Formula & Space group & System & Method & Remark & Result & expt. \\
\hline
tetragonal magnesium selenate (MgSeO$_{4}$) & I$\bar{4}$, No. 82 & - & HSE06+BSE & - & electron–hole binding energy of the lowest direct excitonic state 3.000 eV; lowest bright exciton energy 4.690 eV; RI at 589 nm (incl. excitons) 1.534 & - \\
cubic Nb-Pt-Al compound NbPtAl & F$\bar{4}$3m, No. 216 & - & PET-MAD-S 1.6 (machine-learned potential) & - & softest optical mode frequency at q = 0 (negative if unstable) 200.3 1/cm; average lattice thermal conductivity at 300 K 26.39 W/mK; κ$_{l}$,avg (300 K, no isotope scattering) 26.52 W/mK & - \\
tetragonal AgHg$_{2}$BSe$_{4}$ & I$\bar{4}$, No. 82 & - & r2SCANh & - & calculated band-gap energy 0.58 eV & - \\
triclinic Hf$_{2}$Nb$_{3}$V$_{3}$S$_{12}$ (hafnium niobium vanadium sulfide) & P1, No. 1 & - & HSE03 & - & volume per atom 20.4 Å³ per atom & - \\
Sr3Ca3Co2CuAl3 & Cm & - & WC & doubtful: it includes the strain energy of another functional's geometry & excess enthalpy over a mechanical mixture of R3m SrCaCuAl and R3m SrCaCoAl -0.717 meV per atom & - \\
rhombohedral Mg-Hg-Ir-Cu compound Mg$_{3}$HgIr$_{2}$Cu$_{6}$ & R3m, No. 160 & - & r2SCAN & - & volume per atom 14.6 Å³ per atom & - \\
MgCdSi2Sb4 & I-4 & - & HSE06 & - & calculated band-gap energy 1.24 eV & - \\
HfSiC2 & P3m1 & -0.5% uniaxial strain along [0001] & OFR2 & - & volume per atom 13.1 Å³ per atom & - \\
orthorhombic HfIrSi$_{2}$ (hafnium iridium silicide) & Pmn2$_{1}$, No. 31 & - & AM05 & - & formation energy -0.76 eV per atom & - \\
hexagonal Ti-Ag-In compound TiAgIn & P6$_{3}$/mmc, No. 194 & - & r2SCAN+rVV10 & - & density of states within about 0.2 eV of the Fermi energy 0.884 states/eV per atom & - \\
tetragonal Zr$_{2}$Pd$_{2}$AlSb (zirconium palladium aluminum antimonide) & I$\bar{4}$2d, No. 122 & - & r2SCAN & - & volume per atom 20.6 Å³ per atom & - \\
Na2Pd3O4 & Immm & - & DD-RSH-CAM & - & calculated band-gap energy 2.77 eV & - \\
monoclinic In$_{2}$Ga$_{4}$AsP$_{3}$BiSb & C2, No. 5 & - & PBEsol & - & density of states within about 0.4 eV of the Fermi energy 0.080 states/eV per atom; highest Γ-point phonon frequency of the simulation cell 323.0 1/cm; excess enthalpy over a mechanical mixture of C2 In$_{2}$Ga$_{4}$AsP$_{3}$Sb$_{2}$ and C2 In$_{2}$Ga$_{4}$AsP$_{3}$Bi$_{2}$ 2.519 meV per atom & - \\
monoclinic Si$_{6}$CSn$_{2}$Ge$_{3}$ & C2, No. 5 & (001)-plane biaxial strain: -1.6% & SevenNet-0 (machine-learned potential) & - & volume per atom 20.6 Å³ per atom & - \\
orthorhombic W-Ni compound WNi$_{2}$ & Immm, No. 71 & (001)-plane biaxial strain: -1% & r2SCAN & without LO-TO splitting & top zone-centre optical mode 278 1/cm & - \\
orthorhombic Y-Pt-Zn compound Y$_{2}$PtZn & Amm2, No. 38 & - & r2SCAN & - & volume per atom 22.7 Å³ per atom & - \\
tetragonal Li$_{2}$AgPO$_{4}$ & I$\bar{4}$2m, No. 121 & - & B1WC & - & calculated minimum direct band gap 4.807 eV & - \\
tetragonal Ba$_{2}$InO$_{3}$Br & P4/nmm, No. 129 & - & PBEsol & - & volume per atom 19.7 Å³ per atom & - \\
AgCdI3 & C2/m & - & r2SCAN & doubtful & hole effective mass m$_{h}$* harmonically averaged over directions 1.528 mₑ & - \\
tetragonal rubidium azide (RbN$_{3}$) & P4/mmm, No. 123 & - & SevenNet-l3i5+D3(BJ) (machine-learned potential) & - & compression modulus 22 GPa & RbN3 (I4/mcm): bulk modulus 18.4 GPa (295 K, in-situ high-pressure X-ray diffraction) \\
tetragonal rubidium tellurate (Rb$_{2}$TeO$_{4}$) & I4/mmm, No. 139 & - & PBEsol & - & m$_{e}$* 0.66 mₑ & - \\
triclinic Na$_{2}$CdZn$_{3}$AlGaTe$_{8}$ & P1, No. 1 & - & PBEsol & - & hole effective mass m$_{h}$* harmonically averaged over directions 0.327 mₑ; arithmetic mean of the Voigt and Reuss shear moduli 11.15 GPa; Young's modulus E in the Hill approximation 30.33 GPa; Poisson's ratio ν$_{H}$ in the Hill approximation 0.360; polycrystalline P-wave velocity 3.251 km s⁻¹ & - \\
tetragonal Ti-Ir-Ag compound Ti$_{4}$IrAg & P4/mmm, No. 123 & - & PBEsol & - & softest optical mode frequency at q = 0 (negative if unstable) 86.97 1/cm & - \\
cubic Ag-Pt compound Ag$_{7}$Pt & Fm$\bar{3}$m, No. 225 & lattice parameters set to Rh$_{7}$Pt values & r2SCAN & - & density of states within about 0.2 eV of the Fermi energy 0.201 states/eV per atom & - \\
triclinic Ag$_{2}$GaBSSe$_{3}$ & P1, No. 1 & - & PBEsol & - & volume per atom 20.4 Å³ per atom & - \\
orthorhombic ordered Ba$_{0.5}$Ca$_{0.5}$ & Cmmm, No. 65 & lattice parameters set to BaSr values & r2SCAN & without LO-TO splitting & top zone-centre optical mode 93 1/cm & - \\
ZrTi4MoN6 & P3m1 & - & r2SCAN & - & formation energy -1.63 eV per atom & - \\
monoclinic TaF$_{2}$Cl$_{2}$ & P2/c, No. 13 & P = 4.5 GPa & vdW-DF2 & - & volume per atom 18.0 Å³ per atom & - \\
Pt2Pd2Ag & C2/m & - & r2SCAN & - & a 4.905 angstrom; unit-cell parameter b 13.79 angstrom; c-axis length 2.768 angstrom; density 15.28 g cm⁻³; mean NN distance 2.727 angstrom; average distance from Ag to its 12 nearest neighbors 2.806 angstrom & - \\
tetragonal CdGa$_{2}$SnAs$_{4}$ (cadmium gallium tin arsenide) & I$\bar{4}$2m, No. 121 & - & r2SCAN & - & softest optical mode frequency at q = 0 (negative if unstable) 59.94 1/cm; average lattice thermal conductivity at 300 K 11.85 W/mK; in-plane (⊥ c) lattice thermal conductivity at 300 K 12.02 W/mK; κ$_{L}$,c(300 K) 11.50 W/mK; κ$_{l}$,avg (300 K, no isotope scattering) 12.09 W/mK & - \\
monoclinic Zn$_{5}$S$_{2}$SeTe$_{2}$ & C2/m, No. 12 & - & r2SCAN+rVV10 & - & density of states within about 0.2 eV of the Fermi energy 0.119 states/eV per atom & - \\
tetragonal Ni-Cu-Al compound Ni$_{3}$CuAl$_{2}$ & P4/mmm, No. 123 & - & PBEsol & - & volume per atom 11.4 Å³ per atom & - \\